DFT results

r2SCAN meta-GGA predicts that MgBeH4 [I41/amd] has an energy relative to competing phases of 6 meV per atom.
r2SCAN meta-GGA gives LuZn2GaO5 [P63/mmc] a mass density of 7.02 g cm⁻³, an energy relative to competing phases of 35 meV per atom and a cohesive energy of the solid of 5.07 eV/atom.
PBE0 predicts that orthorhombic HfI2Br [Amm2, orthorhombic] has a ΔEf of -1.19 eV/atom.
r²SCAN+rVV10 predicts that rhombohedral NaNi3TlS2 [R-3m, rhombohedral] has a magnetic moment per atom of 0.00 Bohr magnetons per atom.
r²SCAN+U+rVV10 predicts that monoclinic Ag3Ni2Cl10 [C2/m, monoclinic] has a ΔEf of -0.69 eV/atom.
RPBE predicts that LiRuIn2 [Fm-3m] (compare: mixture) has a GGA-RPBE atomic volume of 17.84 A^3/atom and a ΔEf (RPBE) of -0.112 eV/atom. Experimentally, it has a volume of 16.69 Å³/atom (diffraction).
optB86b-vdW predicts that orthorhombic BaTe2Cl [Cmcm, orthorhombic] has a ΔEf of -1.50 eV/atom.
DFT (PBE) predicts that hexagonal DyPdSn [P-62m, hexagonal] has a mass density of 9.76 g cm⁻³, an energy relative to competing phases of -98 meV per atom and a density of states at the Fermi level of 0.37 per eV per atom.
r2SCAN meta-GGA predicts that orthorhombic Ni4O5 [Cmcm, orthorhombic] has a magnetic moment per atom of 0.01 Bohr magnetons per atom.
spin-polarised G₀W₀@HSE06 (with PBE+U's spin-orbit coupling added) predicts that monoclinic Cd3Mn2O5 [C2/m, monoclinic] (start: HSE06) has a HSE06+G0W0 band gap with spin-orbit coupling of 1.45 eV, an energy separation between spin-up and spin-down conduction band minima from one-shot GW on HSE06 with spin-orbit interaction of 0.00 eV and an offset of the lowest unoccupied d level above the conduction band edge from HSE06-based G₀W₀ including spin-orbit coupling of 4.65 eV.
r2SCAN meta-GGA predicts that monoclinic PON [Cc, monoclinic] has a magnetic moment per atom of 0.00 Bohr magnetons per atom.
r2SCAN meta-GGA gives trigonal LiSb(BO3)2 [P-31c, trigonal] a magnetic moment per atom of 0.00 Bohr magnetons per atom.
a study of an altermagnet's splitting in HSE06 (with r²SCAN+U's k-mesh correction) predicts that perovskite NaNiF3 (remark: from a coarse k-mesh) has an average altermagnetic splitting ⟨ΔE⟩ from HSE06 of 0.005 eV.
DFT (PBE) predicts that orthorhombic CsBaBr2Cl [Pnma, orthorhombic] has a mass density of 3.77 g cm⁻³, an energy relative to competing phases of 19 meV per atom and a cohesive energy of the solid of 3.53 eV/atom.
r²SCAN+D3 gives monoclinic Mg(OH)2·H2O [Cc, monoclinic] a ΔEf of -1.56 eV/atom.
r2SCAN meta-GGA gives LiFe2Ga [I4/mmm] a magnetic moment per atom of 1.25 Bohr magnetons per atom.
r²SCAN+rVV10 predicts that BiTeCl [P4/nmm] has a magnetic moment per atom of 0.00 Bohr magnetons per atom.
DFT (PBE) gives tetragonal Na2Ti2Sb2O [I4/mmm, tetragonal] a magnetic moment per atom of 0.07 Bohr magnetons per atom.
r2SCAN meta-GGA predicts that monoclinic MnIF7 [C2/m, monoclinic] has a calculated band gap of 2.04 eV.
r2SCAN meta-GGA predicts that orthorhombic Re7CoN2 [Pmm2, orthorhombic] has a ΔEf of -0.01 eV/atom.
r2SCAN meta-GGA predicts that Li2Th5Sb4O6 [P4mm] has a magnetic moment per atom of 0.00 Bohr magnetons per atom.
r2SCAN meta-GGA gives WRe2C [Pnma] an average volume per atom of 12.5 A^3/atom.
r2SCAN meta-GGA predicts that monoclinic AlV2BO8 [C2, monoclinic] has a mass density of 2.38 g cm⁻³, an energy relative to competing phases of 38 meV per atom and a cohesive energy of the solid of 6.13 eV/atom.
r²SCAN+rVV10 gives FeNi2Pt [P42/mmc] a largest atomic magnetic moment of 3.34 Bohr magnetons, a μ0M of 1.27 T, a spin polarization ratio at the Fermi energy (absolute value) of 53 % and an energetic preference for ferromagnetism over the lowest-lying alternative ordering of 89 meV per magnetic atom.
r²SCAN+U gives rhombohedral RbLi2FeF6 [R-3, rhombohedral] a mass density of 3.03 g cm⁻³ and an energy relative to competing phases of 18 meV per atom.
r2SCAN meta-GGA predicts that hexagonal Lu2Ir3Al [P63/mmc, hexagonal] (ISPIN = 1) has a ΔEf of -1.04 eV/atom.
DFT (PBE) predicts that Cu3Au-type PtCu3 has a bulk elastic modulus of 169 GPa.
r²SCAN+rVV10 gives tetragonal Cs2MnF4 [I4/mmm, tetragonal] a calculated band gap of 3.47 eV.
HSEsol gives NaLiGa2S4 [I-4] a calculated minimum direct band gap of 4.02 eV, a mass density of 2.91 g cm⁻³ and an energy relative to competing phases of 21 meV per atom.
DFT (PBE) gives monoclinic SiB3O6 [C2, monoclinic] a magnetic moment per atom of 0.00 Bohr magnetons per atom.
r2SCAN meta-GGA gives rhombohedral KEuO2 [R-3m, rhombohedral] a modulus of rigidity of 45.5 GPa and a Young's modulus E of 115 GPa.
a learned potential gives O1-NiO2 an energy difference E_alt − E_crystal for the most stable alternative structure found by a search (both relaxed solely with a machine-learning potential) of -15 meV per atom.